crystal & symmetry & functional & volume [Å³ per atom] & experimental value \\
\hline
CsPtF6 & #166 & PET-MAD-S 1.6 (machine-learned potential) & 18.4 & - \\
HfTa3SiGe & #5 & DFT (r2SCAN) & 16.9 & - \\
Hf4Ta4GaSi3 & #3 & PET-OMat-S (machine-learned potential) & 17.6 & - \\
KMg3ZnBi3 & R3m & DFT (PBEsol) & 30.7 & - \\
ordered TaSi0.5Ge1.5 & #38 & DFT (PBEsol) & 15.5 & - \\
SrRuO3 & #74 & DFT (PBEsol) & 11.9 & SrRuO3 (Pnma): volume 12.08 Å³/atom (diffraction) \\
InSnSb & #216 & rMS-RPBEl & 32.0 & - \\
CuNiV2O7 & #9 & DFT (r2SCAN) & 13.1 & - \\